Calculated properties

Ni2PBr [P-6m2, No. 187] was studied in SevenNet-0 (machine-learned potential), where its lowest optical phonon frequency at Γ (imaginary shown as negative) equals -81.36 cm⁻¹.
Within PET-MAD-S 1.6 (machine-learned potential), Cu2O (cuprous oxide) [Pn-3m, No. 224] (uniaxial [111] strain of +3%, laterally clamped) is found to have a lowest optical phonon frequency at Γ (imaginary shown as negative) of 65.47 cm⁻¹.
K3Cl2Br [I4/mmm, No. 139] (+3% [110] uniaxial strain) was studied in PET-OMAD-S (machine-learned potential), where its lowest optical phonon frequency at Γ (imaginary shown as negative) equals 39.35 cm⁻¹.
C [Fd-3m] (-1% biaxial strain in the (001) plane) was studied in r²SCAN, where its lowest optical phonon frequency at Γ (imaginary shown as negative) equals 1341 cm⁻¹, its mean electronic dielectric constant ε_∞ equals 5.750, its orientationally averaged refractive index in the long-wavelength limit equals 2.398 and its optical birefringence (extraordinary minus ordinary) equals 0.029. As measured, unstrained C (diamond cubic, Fd-3m) has a refractive index of 2.382 (single crystal, at 1650 nm, spectroscopic ellipsometry). As measured, unstrained C (diamond, Fd-3m) has an electronic permittivity of 5.66 (square of refractive index). As measured, unstrained C (graphite, P63/mmc) has a size of the birefringence of 0.5 (single crystal).
TiTa [Cmmm, No. 65] (-2.4% [100] uniaxial strain) was studied in CHGNet 0.3.0 (machine-learned potential), where its lowest optical phonon frequency at Γ (imaginary shown as negative) equals 58.02 cm⁻¹.
Within GGA-PBEsol, ScGaN2 [R-3m] is found to have a lowest optical phonon frequency at Γ (imaginary shown as negative) of 134.9 cm⁻¹ and a mean electronic dielectric constant ε_∞ of 8.986.
Ag4AsF [R-3m] was studied in PET-MAD-S 1.6 (machine-learned potential), where its lowest optical phonon frequency at Γ (imaginary shown as negative) equals -29.94 cm⁻¹.
Ir4SiGe3 [Pm, No. 6] was studied in PET-OMat-S (machine-learned potential), where its lowest optical phonon frequency at Γ (imaginary shown as negative) equals 76.19 cm⁻¹.
Within PET-OMat-S (machine-learned potential), a sheet of MgC12 is found to have a lowest optical phonon frequency at Γ (imaginary shown as negative) of 41.70 cm⁻¹.
Within MACE-MPA-0 (machine-learned potential), Cr3FeSi4 [R3, No. 146] is found to have a lowest optical phonon frequency at Γ (imaginary shown as negative) of 143.4 cm⁻¹.
CV2 [P-3m1, No. 164] (ε_biax = +2.25% in the (0001) plane, all other strains zero) was studied in GFN1-xTB (tight binding), where its lowest optical phonon frequency at Γ (imaginary shown as negative) equals 142.9 cm⁻¹.
Sr2ZrPbO6 [I4/m] was studied in SevenNet-0 (machine-learned potential), where its lowest optical phonon frequency at Γ (imaginary shown as negative) equals -112.8 cm⁻¹.
RuCoAgAl [F-43m] was studied in GGA-PBE, where its lowest optical phonon frequency at Γ (imaginary shown as negative) equals 140.4 cm⁻¹.
Within r²SCAN+D4, In2SeS [P-6m2] is found to have a lowest optical phonon frequency at Γ (imaginary shown as negative) of 17.72 cm⁻¹.
Ga4Te2SeS [P3m1] was studied in DFT-LDA, where its lowest optical phonon frequency at Γ (imaginary shown as negative) equals 23.61 cm⁻¹.
InGaAl2N4 [I-4] (-2.4% uniaxial strain along [100]) was studied in r²SCAN+D3(BJ)-ATM, where its lowest optical phonon frequency at Γ (imaginary shown as negative) equals 180.3 cm⁻¹, its mean electronic dielectric constant ε_∞ equals 5.156 and its orientationally averaged refractive index in the long-wavelength limit equals 2.271.
InGaPSb [P3m1] (on the lattice of InGaAsSb) was studied in GGA-PBEsol, where its lowest optical phonon frequency at Γ (imaginary shown as negative) equals 43.99 cm⁻¹.
Within MACE-MPA-0 (machine-learned potential), Sc5AlN6 [C2/m] is found to have a lowest optical phonon frequency at Γ (imaginary shown as negative) of 150.8 cm⁻¹.
Within PET-OMat-S (machine-learned potential), YScGaN3 [Cm, No. 8] is found to have a lowest optical phonon frequency at Γ (imaginary shown as negative) of 76.47 cm⁻¹.
Within GGA-PBE, Na6LiAuS4 [C2/m, No. 12] is found to have a lowest optical phonon frequency at Γ (imaginary shown as negative) of -41.11 cm⁻¹.
chalcopyrite BeGeP2 (uniaxial [001] strain of +3%, laterally clamped) was studied in GGA-PBEsol, where its lowest optical phonon frequency at Γ (imaginary shown as negative) equals 134.3 cm⁻¹.
Within GFN1-xTB (tight binding), Pb4CdSe3Te2 [Cm] is found to have a lowest optical phonon frequency at Γ (imaginary shown as negative) of 38.10 cm⁻¹.
YSc3AlN5 [R3m, No. 160] was studied in MACE-MPA-0+D3(BJ) (machine-learned potential), where its lowest optical phonon frequency at Γ (imaginary shown as negative) equals 118.4 cm⁻¹.
Within PET-OMat-S (machine-learned potential), SnSi5 [Imm2, No. 44] is found to have a lowest optical phonon frequency at Γ (imaginary shown as negative) of 93.80 cm⁻¹.